Simulation summary

crystal; symmetry; system; functional; remark; result; expt.
ordered BeZn0.5Cd0.5Te2; Pc, monoclinic; -; HSEsol; without LO-TO splitting; highest phonon wavenumber at q = 0 (without LO–TO splitting) 477 cm-1; -
In5AlAs3Sb3; P3m1, trigonal; -; PET-MAD-S 1.6 (machine-learned potential); -; B_0 50 GPa; -
LaAlSi (lanthanum aluminum silicide); P-6m2, hexagonal; on the lattice of LaAlGe; HISS; -; lowest zone-centre optic mode frequency (negative when imaginary) 92.08 cm-1; -
La2PtCu; Amm2; -2.4% biaxial strain in the (100) plane; MACE-MPA-0 (machine-learned potential); -; "energy relative to the unstrained structure 4.628 meV/atom; mean in-plane stress σ_∥ (positive = tensile) -1.283 GPa"; -
Pd5SiP; P4/mmm; on the lattice of Ni5SiP; rMS-RPBEl; -; D(E) averaged from about 0.2 eV below to about 0.2 eV above E_F 0.301 states/eV per atom; -
LaBr2 (lanthanum bromide); R3m, rhombohedral; -1.2% biaxial strain in the (0001) plane; HSE06+D3(BJ); doubtful: the average over energy may be far from the value at the Fermi level itself, and can even change the other way; D(E) averaged from about 0.2 eV below to about 0.2 eV above E_F 1.181 states/eV per atom; -
ordered Rb3AuI0.5Br1.5; C2, monoclinic; -; DFT-HSE06; -; computed energy gap 3.8 eV; -
H; Pa-3, cubic; -; PET-OMAD-S+D3(BJ) (machine-learned potential); without LO-TO splitting; highest phonon wavenumber at q = 0 (without LO–TO splitting) 4179 cm-1; H2 (P63/mmc): highest zone-centre phonon = 4150 cm⁻¹ (coherent Raman spectroscopy of the Q1(0) vibron)
K2AuBr2Cl2; Cmmm, orthorhombic; -1.5% biaxial strain in the (001) plane, other dimensions held; vdW-DF3-opt1; -; computed energy gap 0.0 eV; -
Ba2SnGeO6; P21; -; DFT-r2SCAN; -; "mass per unit volume 5.253 g/cm3; nearest-neighbor distance averaged over all atoms 1.995 Å; a-axis lattice constant 4.308 Å; lattice constant b 13.62 Å; unit-cell edge length c 6.058 Å; ∠(a, c) of the conventional cell 90.34 °"; -
intermetallic TiPtCuIn; F-43m, cubic; -; DFT-PBEsol; without LO-TO splitting; highest phonon wavenumber at q = 0 (without LO–TO splitting) 198 cm-1; -
Na2LiSbSe4; I-4, tetragonal; on the lattice of Na2LiPSe4; DFT-r2SCAN; -; "lowest zone-centre optic mode frequency (negative when imaginary) 19.95 cm-1; mean electronic dielectric constant ε_∞ 5.475; directionally averaged long-wavelength refractive index 2.340"; -